tetragonal MnFe₂Pd₃ (P4/mmm)
functional: PET-OMat-S (machine-learned potential)
formation energy: -0.09 eV/atom

orthorhombic WMo₃Te₈ (Imm2)
functional: LAK
theoretical band gap: 0.88 eV

hexagonal NdNi₅Sn (P6₃/mmc)
functional: DFT-PBE
lattice constant a: 4.917 Å
lattice constant c: 19.70 Å
experimental value: a = 4.911, c = 19.753 Å (14.8 K, neutron powder diffraction)

cubic AgZn₂Sn (F-43m)
functional: MACE-MPA-0 (machine-learned potential)
elastic constant C11: 33.12 GPa
elastic constant C12: 64.92 GPa
elastic constant C44: -20.05 GPa

tetragonal MoWO₆ (P4mm), -3.6% strain along the [110] axis, no transverse cell relaxation
functional: GW (G0W0 from PBE)
remark: doubtful: the cells may differ in a second way, such as a distortion that only some of them made, so their differences needn't come from the stated change
theoretical band gap: 1.09 eV

cubic BaFeO₃ (Pm-3m), non-spin-polarized
functional: DFT (r2SCAN)
theoretical band gap: 0.00 eV

trigonal WMoB₄ (P-3m1)
functional: DFT-PBEsol
density of states within about 0.4 eV of the Fermi level: 0.285 states/eV per atom

orthorhombic Nb₃W₂Mo₂ (Fmm2), under biaxial strain of +2.25% in the (001) plane, other dimensions fixed
functional: DFT (LDA)
density of states within about 0.2 eV of the Fermi level: 0.705 states/eV per atom

ZrTi₃S₈, 2D form
functional: hybrid DFT (HSE06)
theoretical band gap: 0.95 eV

cadmium dibromide (CdBr₂), 2D form, both in-plane lattice constants changed by +0.75%
functional: DFT (r2SCAN)
ionization potential: 7.68 eV

wurtzite carborundum, hexagonal wurtzite as starting point
functional: DFT (LDA)
elastic Debye temperature: 1153 K
experimental value: SiC (3-layer polytype, F-43m): Debye temperature 1110 K (calorimetric, T→0 limit from published cryogenic heat capacities)

tetragonal Hg₂SeS (P-4m2)
functional: MACE-MPA-0 (machine-learned potential)
formation energy: -0.17 eV/atom

orthorhombic TiVCo₂Si₂ (Pmn2₁), (001)-plane biaxial strain: +0.75%
functional: DFT-PBE
lattice constant a: 3.649 Å
lattice constant b: 6.079 Å
lattice constant c: 6.837 Å
density: 5.975 g/cm³
mean distance to the nearest neighbour: 2.366 Å
shortest distance from V to its first shell of neighbours: 2.557 Å

orthorhombic SrMnCO₂ (Pmmm), +2% [100] uniaxial strain
functional: DFT-PBEsol
density of states within about 0.4 eV of the Fermi level: 0.390 states/eV per atom
largest spin moment on one atom: 1.982 μB
energy relative to the unstrained cell: 4.001 meV/atom
uniaxial stress, positive in tension: 5.581 GPa

wurtzite CdO (P63mc), +3% biaxial strain in the (11-20) plane
functional: PET-OMat-S (machine-learned potential)
energy relative to the unstrained cell: 9.431 meV/atom
mean in-plane stress, positive in tension: 2.946 GPa

L12 VIr₃
functional: DFT-PBEsol
density of states within about 0.2 eV of the Fermi level: 0.562 states/eV per atom
mean Fermi velocity: 4.691 10⁵ m/s
shear modulus (Hill average): 235.8 GPa
Young's modulus (Hill average): 579.2 GPa
elastic constant C11: 585.9 GPa
elastic constant C12: 239.8 GPa